compound	symmetry	functional	result	lab value
KAgMgCl4	P21/m	r²SCAN+rVV10	b-axis hole mass m_h,b 3.1 m₀; m* of holes at 5° from the c-axis 30 m₀	-
Nd2OSeF2	P63/m	r²SCAN	ab-plane hole mass 12 m₀; hole mass parallel to the c-axis 1.6 m₀	-
Ca2ZnBiSb	Cmc21	r²SCAN+rVV10	hole mass parallel to the c-axis 0.12 m₀; b-axis hole mass m_h,b 0.50 m₀; hole effective mass along a 0.73 m₀	-
3R-MoSe2	R3m	r²SCAN+rVV10	ab-plane hole mass 0.85 m₀; hole mass parallel to the c-axis 1.1 m₀	MoSe2 (P63/mmc): hole mass 0.6 m_e (monolayer, 80 K, micro-ARPES); MoSe2 (phase not stated): hole mass 0.67 m_e (monolayer, spin-resolved, lighter of two spin-split valence bands)